DFT results

dizirconium silicide [I4/mcm, tetragonal] by linear response in r2SCAN => λ_ep (r2SCAN, with any SOC correction) 0.23
ZnGeS2 [P3m1, trigonal] by r²SCAN => E_form -0.5 eV atom⁻¹
Sc3Ru4In [Im-3m, cubic] by r²SCAN => bulk modulus K 159 GPa
cubic pyrochlore bismuth pyrotitanate by DD-RSH-CAM with spin-orbit coupling => calculated bandgap 3.8 eV; vs experiment: band gap = 3.0 eV
MoO2 [P31m] by HSE (remark: without LO-TO splitting) => highest phonon wavenumber at q = 0 (without LO–TO splitting) 783 cm⁻¹; vs experiment: MoO2 (monoclinic, P21/c): highest zone-centre phonon = 740 cm⁻¹ (film, Raman spectroscopy)
Sr3In(BO3)3 [R-3, rhombohedral], carriers: electrons by HSE => smallest HSE06 direct gap between the first and second conduction bands near the band edge 1.74 eV, smallest HSE06 direct gap between the first and second conduction bands near the band edge (up to 5 eV) 1.74 eV
6H-gallium phosphide by r2SCANh => static ε_r 11; vs experiment: GaP (cubic, F-43m): static permittivity = 11.1
Ag2SiTe2Se [Cmc21] by r2SCAN+rVV10 => net spin moment 0.0 μB per atom
marcasite-type RuTe2 [Pnnm], temperature: 300, bands: hse06, carriers: electrons, doping: 19 by strained cells' stresses (r2SCAN) => longitudinal (P-wave) modulus fed into AMSET 216 GPa
Os2TiAl [Fm-3m, cubic] by GGA-PBEsol => bulk modulus K 262 GPa
Sm7Mo7O30 [P-1, triclinic] by r2SCAN+U => density 6.71 g cm⁻³, energy relative to competing phases 33 meV/atom
ZnIn2HfN4 [Pmn2_1, orthorhombic] by r2SCAN+rVV10 => net spin moment 0.0 μB per atom
Nb4CoNi [P4/mcc], spin-orbit: if heavy by r2SCAN with the coupling to phonons => electronic heat capacity coefficient calculated with r2SCAN, after any correction for spin-orbit interaction 21.68 mJ/(mol K²)
chalcopyrite MgSnSb2, temperature: 300 by Boltzmann equation in r2SCAN+rVV10 => average lattice thermal conductivity at 300 K from the Boltzmann transport equation with r2SCAN 7.91 W m⁻¹ K⁻¹, κ_lat along the lowest-conductivity axis (T = 300 K, BTE, r²SCAN) 7.87 W m⁻¹ K⁻¹, κ_L anisotropy (max/min) at 300 K from the r²SCAN phonon BTE 1.02, r2SCAN BTE mode-averaged phonon linewidth normalized by frequency at 300 K 0.93 %, relative coherence contribution to the lattice thermal conductivity at 300 K (BTE, r2SCAN) 0.97 %
KZnAs [P6_3/mmc, hexagonal] by r2SCAN+rVV10 => density 3.87 g cm⁻³, energy relative to competing phases -100 meV/atom, E_coh per atom 2.48 eV atom⁻¹
Rb2AgGaAs2 [Ibam, orthorhombic] by r2SCAN+rVV10 => E_form -0.5 eV atom⁻¹
TaNb2N4 [P4/mmm, tetragonal] by r²SCAN => E_form -1.1 eV atom⁻¹
La2MgSiO6 [R-3] by r²SCAN => E_form -3.4 eV atom⁻¹
Mg4CuAg3Sb4 [P-43m] by r²SCAN => calculated bandgap 0.0 eV
ScGe3Te6 [P312, trigonal] by r²SCAN => density 5.33 g cm⁻³, energy relative to competing phases 13 meV/atom, E_coh per atom 3.32 eV atom⁻¹, N(E_F) 0.41 per eV per atom
BeAlB4(010) slab [Cmcm, orthorhombic] by r2SCAN+rVV10 => specific surface energy 1.5 J/m²
PaRhGe [Pnma, orthorhombic] by r²SCAN => net spin moment 0.0 μB per atom
WOBr4 [I4], temperature: 600, bands: hse06, carriers: holes, doping: 19 by perturbation theory (r2SCAN) => optical dielectric constant (AMSET input) 5.1
nickel germanate [Fd-3m, cubic], temperature: 300 by Boltzmann equation in PET-OMat, on a structure that the potential relaxed and DFT didn't => average κ_L at 300 K (MLIP, BTE) 28.69 W m⁻¹ K⁻¹, phonon thermal conductivity in the direction of highest conductivity at 300 K from Boltzmann transport calculations with an ML potential 28.69 W m⁻¹ K⁻¹, lattice thermal conductivity along the least conductive direction at 300 K (BTE, machine-learned potential) 28.69 W m⁻¹ K⁻¹, max-to-min anisotropy ratio of the phonon thermal conductivity at 300 K from BTE calculations with a machine-learned force field 1.00, mean phonon thermal conductivity κ_ph at 300 K for isotopically pure material (Boltzmann transport, machine-learned force field) 29.57 W m⁻¹ K⁻¹, mean relative phonon linewidth at 300 K (BTE, machine-learning potential) 1.08 %